Simulation summary

BaGe$_{2}$I$_{6}$ in No. 166 by rVV10 → formation energy -1.13 eV per atom
white tin (Sn), +3% strain applied along the [110] axis by HSE06 → density of states within about 0.2 eV of the Fermi level 0.432 states/eV per atom, mean Fermi velocity 14.07 10⁵ m/s
Sn$_{3}$Pb$_{5}$ in No. 215 by SG4 → volume 38.7 Å³ per atom
SrSnO$_{3}$ in No. 74, shear strain of +1.5% between the [010] and [100] directions by PET-MAD-S 1.6 (machine-learned potential) → energy relative to the unstrained cell 0.307 meV/atom, shear stress 0.635 GPa
K$_{2}$ZnCdSTe$_{2}$ in No. 8 by PET-OMAD-S (machine-learned potential) → formation energy -0.78 eV per atom
Zr$_{2}$In in No. 194 by GAM (remark: without LO-TO splitting) → highest zone-center phonon frequency 216 cm⁻¹
Ni4In5Sn3 in P-43m by MACE-MPA-0 (machine-learned potential) → shear modulus (Hill average) 37.37 GPa, Young's modulus (Hill average) 95.70 GPa, highest zone-centre vibration of the computed cell 184.5 cm⁻¹, energy of mixing from NiSn2 and NiIn2 in the Fm-3m structure -32.18 meV/atom, Poisson's ratio (Hill average) 0.280, longitudinal speed of sound in a polycrystal 3.917 km/s
Au$_{4}$SnSiS$_{6}$ in No. 8 by r²SCAN → mean distance from the Au site to its 4 nearest neighbours 2.704 Å
In$_{2}$AlGaSe$_{4}$ in No. 1 by HSE06 → formation energy -0.68 eV per atom
Sr$_{2}$CuZn in No. 38, lattice fixed to that of Sr$_{2}$IrZn by HSE06 → density of states within about 0.2 eV of the Fermi level 0.570 states/eV per atom, mean Fermi velocity 4.786 10⁵ m/s
La$_{2}$Ni$_{8}$PtSi in No. 71 by HISS → theoretical band gap 0.00 eV
ZnS in I4/m by PBEsol → volume 22.9 Å³ per atom [lab value: ZnS (8-layer polytype, P63mc): volume = 19.71 Å³/atom (diffraction)]
ZrTiO2 in P321 by r²SCAN → density of states within about 0.4 eV of the Fermi level 0.140 states/eV per atom, highest zone-centre vibration of the computed cell 591.6 cm⁻¹, energy of mixing from TiO and ZrO in the P-62m structure 41.02 meV/atom
LuZrTi$_{2}$P$_{2}$ in No. 107, -1.5% (001) biaxial strain by MACE-MPA-0 (machine-learned potential) (remark: without LO-TO splitting) → highest zone-center phonon frequency 347 cm⁻¹
Hg$_{2}$Cu$_{3}$S$_{5}$ in No. 160 by r²SCAN → lowest optical phonon at the zone centre (negative if imaginary) 21.60 cm⁻¹
LiLu2NbO6 in R3 by r²SCAN (remark: without LO-TO splitting) → highest zone-center phonon frequency 725 cm⁻¹
Ga$_{8}$PAs$_{3}$Sb$_{4}$ in No. 160 by MS0 (remark: doubtful: it includes the strain energy of another functional's geometry) → formation energy -0.22 eV per atom
GaAlN2 in R-3m by TPSSh → theoretical smallest direct gap 3.899 eV
NaZnCl$_{3}$ in No. 148, lattice fixed to that of NaMnCl$_{3}$ by MACE-MPA-0 (machine-learned potential) (remark: without LO-TO splitting) → highest zone-center phonon frequency 233 cm⁻¹
MnV$_{2}$S$_{6}$ in No. 12 by rVV10+SOC (remark: doubtful) → density of states within about 0.2 eV of the Fermi level 0.398 states/eV per atom, largest spin moment on one atom 1.780 μB, largest orbital moment on one atom, in size 0.013 μB
MoPtTe$_{4}$ in No. 164 by rSCAN → net magnetic moment 0.38 μB per atom
Ti$_{2}$Pd$_{3}$Ag in No. 99 by PBEsol (remark: without LO-TO splitting) → highest zone-center phonon frequency 259 cm⁻¹
InGaSe2Te in Cm by optPBE-vdW → lowest optical phonon at the zone centre (negative if imaginary) 12.83 cm⁻¹
GaAl$_{5}$P$_{6}$ in No. 115, external pressure of 4 GPa by PBEsol → volume 19.6 Å³ per atom